ferroelectric LiTaO3 in R3c by r2SCAN -> static k value 37.7 [experiment: static permittivity 46 (single crystal, approximate typical value)]
hexagonal TiMoS4 in P-6m2, Bi_Mo, 1 of 4 replaced by optB88-vdW (remark: doubtful: it includes the strain energy of another functional's geometry) -> substitutional energy 5.31 eV
cubic RbNaTiF6 in F-43m by PBE -> lattice constant a 8.505 Å, density 2.918 g/cm³, average nearest-neighbor distance 2.068 Å, minimum nearest-neighbour distance 1.891 Å
NbW2CN2 in C2, (100) surface, 9.1 Å film by r2SCAN -> surface energy per unit area 3.21 J/m2
orthorhombic NaAgSc2TeSe3 in Pmmm by PBE -> density of electronic states g(E) within roughly 0.4 eV on either side of the Fermi level 0.269 states/eV per atom
chalcopyrite MgSiAs2 by r2SCAN -> calculated maximum bandgap in the neighbourhood of the Fermi energy 1.516 eV, calculated occupied-unoccupied gap 1.516 eV [experiment: band gap 1.83 eV]
cubic Na2Te(311) in Fm-3m, 8.7 Å thick film by HSE06@PBE -> calculated energy gap 2.04 eV
trigonal TaWMoP3 in P3m1, C_P (next to 3 Ta and 3 W), 1 of 12 replaced by PBEsol (remark: doubtful: it includes the strain energy of another functional's geometry) -> substitutional energy 1.85 eV
monoclinic ordered Sn0.5Ge0.5Te0.75Se0.25 in Cm by r2SCAN (remark: doubtful: the cell and its end members may not have kept one structure) -> enthalpy of mixing ΔH_mix from the Cm end members SnGeTe2 and SnGeSe2 3.711 meV atom⁻¹
tetragonal AgCuAl6 in P4/mmm by LDA -> density of electronic states g(E) within roughly 0.4 eV on either side of the Fermi level 0.350 states/eV per atom
tetragonal Na5Cd2As3 in I4/mmm, Ba_Na (11-fold site), x_Ba = 10% by r2SCAN -> lattice constant a 4.876 Å, c lattice constant 21.31 Å, average distance from the dopant site to its 11 nearest neighbors 3.390 Å, volume change per atom 7.933 %
trigonal NbMoSSe3 in P3m1 by r²SCAN+D3(BJ) -> lattice constant a 3.346 Å, c lattice constant 25.50 Å
L21 MnFe2Si by r2SCAN -> spin polarization near EF 93.87 %, largest local spin magnetic moment μ_spin 2.831 μ_B
Y2SSe2 in P-6m2 by HSE06@PBE -> calculated lowest direct bandgap 2.648 eV
MoNiSi, (110)-oriented slab, thickness ≈ 10 Å, indices referred to the ordered cell, V substituted for the outermost Mo by r2SCAN -> density of electronic states g(E) within roughly 0.2 eV on either side of the Fermi level 0.726 states/eV per atom, spin polarization near EF 62.26 %, largest local spin magnetic moment μ_spin 1.929 μ_B
monoclinic Ti2GeNiSi2 in C2 by optB88-vdW -> density of electronic states g(E) within roughly 0.4 eV on either side of the Fermi level 0.817 states/eV per atom
monoclinic TaWMo2S5Se3 in Pm by PBE+D3(BJ) -> density 7.085 g/cm³, average nearest-neighbor distance 2.443 Å, lattice constant a 5.604 Å, lattice constant b 3.239 Å, c lattice constant 12.32 Å, cell angle beta (conventional cell) 90.75 degrees
Hf3S4Se2, sheet by PW91 -> electron affinity (EA) 5.14 eV
orthorhombic RhCoPtAl3 in Immm by PBEsol -> calculated energy gap 0.00 eV
orthorhombic BaBiO2Cl(100) in Cmcm, 8.7 Å thick film by r2SCAN -> surface energy per unit area 0.95 J/m2
monoclinic Ta4Nb2CN5 in Pm by PBE -> atomic volume 11.7 Å³/atom
rhombohedral Li4Au2GaPb in R3m by PBE -> lattice constant a 4.551 Å, c lattice constant 22.84 Å
orthorhombic ordered Hf0.5Zr0.5N(001) in Pmmn, 16.5 Å thick film by rev-vdW-DF2 -> calculated energy gap 0.00 eV
monoclinic ordered W0.5Mo0.5Se2 in C2/m, freestanding sheet, 2L by LDA -> ionization potential 5.45 eV
alpha-quartz SiO2 in P3221, (0001) surface, 7.3 Å film by PBEsol+D3 (remark: doubtful: it includes the strain energy of another functional's geometry) -> surface energy per unit area 2.43 J/m2 [experiment: SiO2 (quartz, P3121): mean surface energy 0.78 J/m² (powder)]
monoclinic ordered Sc0.8Al0.2N in C2/m, neutral v_N (next to 6 Sc), 30-site supercell by PBE -> average outward breathing displacement of the defect's nearest neighbours 0.074 Å, maximum host-atom displacement 0.084 Å
trigonal ordered Ga0.5Al0.5N(11-20) in P3m1, 6.3 Å thick film by PBEsol -> ionization potential 5.89 eV
tetragonal ordered Hf0.5Zr0.5SiO4 in I-4, Ge_Si (site 1 of 2), 1 of 4 replaced by PBE -> lattice constant a 4.792 Å, c lattice constant 10.60 Å, average distance from the dopant site to its 4 nearest neighbors 1.769 Å, volume change per atom 1.651 %
monoclinic SnPI in Cm by PBEsol -> average I nearest-neighbor distance 2.960 Å
rhombohedral Sc2Te3 in R-3m, freestanding sheet, 3L by LDA (remark: doubtful: the gap is so narrow that the bands may be crossed or inverted) -> calculated energy gap 0.06 eV
monoclinic BiSbSTe2 in C2/m, freestanding sheet, 1 monolayer by PET-OMat-S+D3(BJ) (machine-learned potential) -> heat of formation -0.20 eV/atom
θ-Al2O3(110), 11.4 Å thick film by PBE+D3(BJ) -> electron affinity (EA) 3.26 eV [experiment: Al2O3 (phase not stated): electron affinity 1 eV]